Simulation summary

SCAN run on rock-salt PbSe (Fm-3m) finished: theoretical minimum vertical band gap = 0.583 eV [experiment: smallest direct gap 0.29 eV (rocksalt, 300 K, direct)]
PBE+D3(BJ) run on 3R-MoSSe, 2D sheet, 4 layers thick (remark: doubtful: the gap is so narrow that the bands may be crossed or inverted) finished: theoretical minimum vertical band gap = 0.284 eV
PBE0@PBE run on InGaS3 (R3c), (11-20) surface, 6.4 Å film finished: theoretical minimum vertical band gap = 2.785 eV [experiment: bulk InGaS3 (P61): band gap 2.73 eV (imaging spectroscopic ellipsometry)]
DFT-HSE06 run on rhombohedral Ga3P3H2 (R3m), 2D sheet, 1L finished: theoretical minimum vertical band gap = 2.212 eV
HSE06@PBE run on monoclinic Ga6TeSe3S2 (Cm), 2D sheet, 2 layers thick finished: theoretical minimum vertical band gap = 2.238 eV
DFT-r2SCAN run on θ-Al2O3(001) surface (C2/m), slab thickness = 16.5 Å finished: theoretical minimum vertical band gap = 3.677 eV [experiment: bulk Al2O3 (α, R-3c): band gap 8.8 eV (direct)]
DFT-PBEsol run on tetragonal In5P4Sb(100) surface (I-4m2), slab thickness = 8.5 Å finished: theoretical minimum vertical band gap = 0.716 eV
rSCAN run on diamond-cubic Ge(001) surface, H-terminated 14.4 Å slab finished: theoretical minimum vertical band gap = 0.902 eV
DFT (LDA) run on monoclinic WMoTe4 (tungsten molybdenum telluride) (C2/m) finished: theoretical minimum vertical band gap = 0.942 eV
DFT-PBEsol run on beta-Ge3N4 (P63/m), (0001) surface, 6.2 Å film finished: theoretical minimum vertical band gap = 1.065 eV
DFT-HSE06 run on rhombohedral GeBi2Te4 (R-3m), 2D sheet, 2 layers thick finished: theoretical minimum vertical band gap = 1.104 eV [experiment: bulk GeBi2Te4 (R-3m): band gap 0.2 eV]
DFT-PBE run on ferroelectric LiTaO3(11-20) surface, slab thickness = 7.7 Å finished: theoretical minimum vertical band gap = 3.133 eV [experiment: bulk LiTaO3 (R3c): smallest direct gap 4.9 eV (298 K)]
PBE0@PBE run on monoclinic Pb3SnO4 (lead tin oxide) (Pm) finished: theoretical minimum vertical band gap = 3.012 eV
DFT-PBE run on wurtzite CdTe(10-10) surface, slab thickness = 4.0 Å finished: theoretical minimum vertical band gap = 1.708 eV [experiment: CdTe (P63mc): band gap 1.47 eV (film, UV-Vis absorption)]
DFT-HSE06 run on tetragonal BiCuSeO(100) surface (P4/nmm), slab thickness = 3.9 Å finished: theoretical minimum vertical band gap = 1.413 eV
optB88-vdW run on trigonal Ge2SbBiS5 (P3m1) finished: theoretical minimum vertical band gap = 0.618 eV